First-principles data

- GeP3 [R-3m], (10-11) surface, 5.1 Å film: PET-MAD-S 1.6 (machine-learned potential) surface energy 0.37 J/m2
- ordered Ga0.8Al0.2As0.8Sb0.2 (010) [Cm, no. 8], 6.1-Å-thick slab: PBEsol electron affinity 4.89 eV
- ordered W0.5Mo0.5Se2 [Pmma, no. 51], isolated sheet, 1L: HSE06@PBE ionization energy 5.33 eV
- Zr3MoC4 [C2/m], Sc substituting for Zr (site 2 of 2), 8.33% Sc: PBEsol density of states within about 0.4 eV of the Fermi level 0.317 states/eV per atom
- ordered Ta0.25Nb0.75, (110)-oriented slab, ~12 Å thick: PBE calculated band gap 0.00 eV
- ordered ZnTe0.25Se0.75 [P-43m, no. 215]: PBEsol hole mass (harmonic mean over directions) 0.198 m_e, shear modulus (Hill average) 27.31 GPa, Young's modulus (Hill average) 71.23 GPa, highest zone-centre vibration of the computed cell 204.1 cm⁻¹, energy of mixing from ZnTe and ZnSe in the F-43m structure 18.04 meV/atom
- AuCuSnBi [Pmm2], Pb substituting for Sn (next to 4 Au and 2 Cu), 12.5% Pb: PBE lattice constant a 4.347 Å, lattice constant b 5.486 Å, lattice constant c 7.796 Å, mean distance from the doped site to its 6 nearest neighbours 2.969 Å, change in volume per atom 0.592 %
- ordered Cd0.5Hg0.5S (11-20) [R3m, no. 160], 4.2-Å-thick slab: PBE ionization energy 5.79 eV
- ordered Ge0.25Si0.75O2 [C2/m, no. 12], nitrogen at the oxygen position (site 1 of 3), 1 out of 24: SevenNet-0 (machine-learned potential) substitution energy 4.80 eV
- WCoAl [P3112], (0001) surface, 10.7 Å film: PET-MAD-S 1.6 (machine-learned potential) surface energy 1.98 J/m2
- ordered InP0.25Sb0.5As0.25 [Pm, no. 6]: PBEsol (remark: doubtful) elastic Debye temperature 222.9 K
- spinel Sc2MnSe4, neutral missing selenium atom, 28-site supercell: AM05 (remark: doubtful: the moment doesn't fit the electron count, so bands are partly filled on this k-mesh) net spin moment of the cell 18.14 μB, largest spin moment on one atom 4.335 μB
- diamond cubic Si [Fd-3m]: r2SCAN longitudinal speed of sound in a polycrystal 9.050 km/s, transverse speed of sound in a polycrystal 5.467 km/s, elastic Debye temperature 661.6 K; vs expt.: longitudinal speed of sound = 8.43 km/s (approximate), transverse speed of sound = 5.84 km/s (approximate, anisotropic), Debye temperature = 645 K (compiled low-temperature limit)
- 4H-silicon carbide [P63mc, no. 186], nitrogen at the carbon position (site 2 of 2), doped at 1 in 16, biaxially strained by -1% in the (0001) plane: PW91 (remark: doubtful) net spin moment of the cell 0.179 μB, largest spin moment on one atom 0.011 μB
- BaThBr6 [Pmma, no. 51], yttrium at the thorium position, 1 out of 4: r2SCAN+D3(BJ) substitution energy 2.21 eV
- NiAl (nickel monoaluminide) [R-3m, no. 166], (10-10) surface, 4.7-Å-thick slab: PET-OMat-S (machine-learned potential) surface energy 1.42 J/m2
- TiSi [Cmmm], As substituting for Si, under +0.8% of biaxial strain in the (010) plane, 1 in 16: PBEsol lattice constant a 3.660 Å, lattice constant b 4.142 Å, lattice constant c 3.816 Å, mean distance from the doped site to its 12 nearest neighbours 2.786 Å, change in volume per atom 1.691 %
- rock salt indium nitride (110), 11.5-Å-thick slab: PBE density of states within about 0.2 eV of the Fermi level 0.170 states/eV per atom
- ordered Hf0.5Zr0.5C (11-20) [R-3m, no. 166], 8.3-Å-thick slab: LDA (remark: doubtful: it includes the strain energy of another functional's geometry) surface energy 3.92 J/m2
- cassiterite (tin dioxide), (001) surface, 9.7-Å-thick slab: r2SCAN+rVV10 ionization energy 6.87 eV; vs expt.: SnO2 (P42/mnm): ionisation energy = 7.9 eV
- GaInO3 (0001) [R-3, no. 148], 14.1-Å-thick slab: r2SCAN ionization energy 6.24 eV
- HfZrO4 [I41/a]: HSE06@PBE calculated band gap 6.30 eV
- graphite (carbon) [P63/mmc, no. 194], isolated sheet, 2 monolayers: revTPSS calculated band gap 0.00 eV; vs expt.: C (P63/mmc): band gap = 0.0 eV (film, 1 layer, electrical transport in field-effect transistors)
- ordered Al0.75Ga0.25As [Cm, no. 8]: MACE-MPA-0 (machine-learned potential) formation energy -0.45 eV/atom
- Ga4Al2N3As3 [P3m1], In substituting for Ga (site 3 of 4), 1 in 12: r2SCAN lattice constant a 3.613 Å, lattice constant c 17.60 Å, mean distance from the doped site to its 4 nearest neighbours 2.290 Å, change in volume per atom 1.291 %
- HfNF (110) [F-43m, no. 216], 12.7-Å-thick slab: PBEsol electron affinity 1.84 eV
- MgSnN2 (magnesium tin nitride) [R3m, no. 160], (11-20) surface, 10.1-Å-thick slab: HSE06 calculated band gap 1.19 eV; vs expt.: bulk MgSnN2 (alloy, Fm-3m): band gap = 2.3 eV
- wurtzite BeTe [P63mc], (11-20) surface, 12.0 Å film: PBE mean distance to the nearest neighbour 2.410 Å, distance between the film's outermost nuclei 10.25 Å, shortest distance between two atoms 2.362 Å
- Li4RhH4 [I4/m, no. 87], fluorine at the hydrogen position, 1 out of 16: PBEsol density of states within about 0.4 eV of the Fermi level 0.138 states/eV per atom
- ordered Ga0.2Al0.8N (100) [C2/m, no. 12], 4.2-Å-thick slab: PBE surface energy 3.76 J/m2
- NiCdSn2 [P-3m1], (10-10) surface, 7.3 Å film: vdW-DF2 density of states within about 0.2 eV of the Fermi level 0.665 states/eV per atom
- Mg3ZnO4 [I4/mmm], (100) surface, 6.4 Å film: MACE-MPA-0 (machine-learned potential) surface energy 0.78 J/m2